Simulation summary

## CdCu$_2$S$_2$Se$_2$Ti (Fmm2)
DFT-r2SCAN results
calculated E$_{gap}$: 0.76 eV

## ordered Ba$_{1.5}$Ca$_{0.5}$BeN$_2$ (Amm2, No. 38)
DFT-PBEsol results
atomic volume: 18.5 Å3/atom

## PtIr2Cu3 (P-6m2), +2.25% biaxial strain in the (0001) plane
DFT-r2SCAN results
cell length a: 2.734 angstrom
unit-cell edge length c: 12.68 angstrom
theoretical density: 15.58 g/cm3
mean NN distance: 2.631 angstrom
minimum first-shell distance around Pt: 2.662 angstrom
first-shell Pt bond distance (max.): 2.734 angstrom

## Si$_3$C (R3m, No. 160), under an applied pressure of 2.5 GPa
DFT-r2SCAN results
remark: doubtful: the k-mesh, or the interpolation on it, may be too coarse
cell length a: 3.372 angstrom
unit-cell edge length c: 17.54 angstrom
theoretical density: 2.777 g/cm3
relative change in volume ΔV/V$_0$: -2.170 %

## Ca6SnPbNF (F-43m)
DFT-HSE06 results
atomic volume: 23.8 Å3/atom

## BiFr$_4$AsP$_4$ (Fmm2, No. 42)
PET-MAD-S 1.6 (machine-learned potential) results
atomic volume: 41.0 Å3/atom

## 1T-HfSe$_2$ (P-3m1, No. 164), -1.6% strain applied along the [11-20] axis
PBE0 results
calculated smallest direct gap: 2.810 eV
measured: unstrained HfSe2 (1T, P-3m1): smallest direct gap = 2.02 eV (reflectivity)

## AuPdSb (P213)
DFT-PBEsol results
remark: without LO-TO splitting
highest Γ-point phonon frequency: 193 cm⁻¹

## h-BN (P6$_3$/mmc, No. 194), +1.2% strain applied along the [1-100] axis
DFT (LDA) results
strain-induced change in total energy: 3.377 meV atom⁻¹
stress along the uniaxial loading direction (positive for tension): 10.64 GPa

## Ga$_5$N$_2$P$_3$ (Imm2, No. 44)
SOGGA results
density of states within about 0.2 eV of the Fermi energy: 0.013 states/eV per atom

## AlFe (Imma, No. 74)
DFT-HSE06 results
remark: doubtful: it relaxed to a cell whose proportions differ from the given one's by over 8%
lowest zone-center optical phonon frequency (negative if imaginary): 165.7 cm⁻¹

## SnHfS$_2$Te$_2$ (P3m1, No. 156)
PBEsol+SOC results
calculated E$_{gap}$: 0.00 eV

## AgSbTe (C2/c)
DFT-HSE06 results
calculated E$_{gap}$: 0.68 eV

## CaCsAs (P4/nmm, No. 129)
DFT-PBEsol results
atomic volume: 35.8 Å3/atom

## AlW$_2$Mo$_3$ (P4/mmm, No. 123)
DFT-HSE06 results
density of states within about 0.2 eV of the Fermi energy: 0.797 states/eV per atom

## ordered K$_{0.25}$Na$_{0.25}$Li$_{0.5}$BeP (C2/m, No. 12)
PET-OMAD-S+D3(BJ) (machine-learned potential) results
atomic volume: 15.1 Å3/atom